Calculated properties

| compound | symmetry | case | measured | method | remark | result |
|---|---|---|---|---|---|---|
| As2CoCuPd2 | No. 115 | - | - | HISS | doubtful: the cell isn't fully relaxed | electronic density of states near the Fermi level (within about 0.2 eV) 0.384 states/eV per atom; degree of spin polarisation around E_F -1.70 %; largest on-site spin moment 1.937 μB |
| KScSe2 | R3m | - | - | DFT (r2SCAN) | - | calculated energy gap 1.82 eV |
| AuSn | P6/mmm | on the lattice of CuSn | - | DFT-LDA | doubtful | electronic density of states near the Fermi level (within about 0.2 eV) 0.359 states/eV per atom |
| BiGaS2 | No. 13 | - | - | r2SCAN+rVV10 | - | electronic density of states near the Fermi level (within about 0.4 eV) 0.110 states/eV per atom |
| GaOPSe3 | No. 1 | - | - | DFT (r2SCAN) | - | theoretical density 4.025 g cm⁻³; average nearest-neighbor distance 1.943 Å; a-axis length 5.494 Å; length of lattice vector b 5.872 Å; lattice parameter c 5.920 Å; average distance from Se to its 2 nearest neighbors 2.311 Å |
| InGa5BP7 | R3m | on the lattice of InGa5BAs7 | - | HSE12s | - | calculated energy gap 0.61 eV |
| Ge4SnTe5 | No. 166 | - | - | PET-MAD-S 1.6 (machine-learned potential) | - | volume per atom 27.8 Å³ per atom |
| GaN | - | - | highest zone-centre phonon = 692 cm⁻¹ (300 K, inelastic x-ray scattering) | DFT (r2SCAN) | without LO-TO splitting | highest optical phonon frequency at Γ 697 cm^-1 |
| W4STe7 | P3m1 | - | - | r2SCAN+rVV10 | - | E_form -0.16 eV atom⁻¹ |
| CaCu2In | No. 123 | - | - | DFT (PBEsol) | - | C13 50.58 GPa; C33 84.00 GPa; C44 27.43 GPa; Drude ħω_p (rms average over x, y and z) 7.162 eV; intraband plasma energy for polarisation parallel to the basal plane 6.099 eV; bare c-axis plasma frequency ω_p,c 8.917 eV |
| Al4CuInO8 | No. 160 | keeping the CuAl4GaO8 lattice | - | DFT (r2SCAN) | - | lowest Γ-point phonon frequency excluding acoustic modes (imaginary reported as negative) 96.52 cm^-1 |
| Ta3Cr5 | P4/mmm | - | - | mBEEF | - | electronic density of states near the Fermi level (within about 0.2 eV) 0.582 states/eV per atom |